Calculated properties

- (101̄4) 9R-barium manganite surface [R3̄m, No. 166]: r²SCAN+U surface energy 1.08 J/m2
- BaMgO₂ [P3₁21, No. 152]: HSE06 lattice thermal conductivity along a at 300 K by the Boltzmann equation in HSE06 3.91 W/(m K), lattice thermal conductivity along b at 300 K by the Boltzmann equation in HSE06 3.91 W/(m K), lattice thermal conductivity along c at 300 K by the Boltzmann equation in HSE06 4.03 W/(m K), free path beyond which half of the heat is carried at 300 K by the Boltzmann equation in HSE06 65.4 nm, mean lattice thermal conductivity with one isotope of each element at 300 K by the Boltzmann equation in HSE06 3.97 W/(m K), share of the heat-carrying phonons' scattering that is by four-phonon collisions at 300 K by the Boltzmann equation in HSE06 7.1 %
- calcium chromate [I4₁/amd, No. 141]: r²SCAN+U, of the electrons alone, at long wavelengths birefringence 0.104, refractive index 1.848
- (100) Ag₂PdPtS₄ surface [Pbam, No. 55]: r2SCAN work function 5.67 eV
- β-gallium: anisotropic Eliashberg theory in r²SCAN (remark: relaxed again into space group Cmcm) superconducting temperature by anisotropic Eliashberg theory in r2SCAN, with any correction for spin-orbit coupling 6.1 K
- AgI [Fm-3m]: HSE06 calculated least direct gap 3.54 eV [experiment: AgI (P63mc): band gap = 2.8 eV]
- (0001) CaSiTeO₆ surface [P312, No. 149]: r2SCAN surface energy 1.15 J/m2
- ZrNH [F4̄3m, No. 216]: r2SCAN volume 10.5 Å³/atom
- (100) palladium sulfide surface [P4₂/mmc, No. 131]: r2SCAN surface energy 0.87 J/m2
- Sr₃Ca₆Sn₂GeS₁₂ [P3m1, No. 156]: HSE06 calculated band gap 1.38 eV
- rhombohedral yttrium oxyfluoride: r²SCAN+rVV10 formation energy -4.27 eV/atom [experiment: formation enthalpy = -1235 kJ/mol (powder, 298 K, oxide melt drop solution calorimetry)]
- Sn(NH₃)Br₂ [Cm, No. 8]: rev-vdW-DF2 density 3.69 g/cm³, energy above competing phases -10 meV/atom